DFT results

ZnWO4 (P2/c) was studied in SevenNet-l3i5+D3(BJ) (machine-learned potential), where its V/N equals 11.3 Å³/atom. When it is measured, the volume is 11.07 Å³/atom (293 K, diffraction).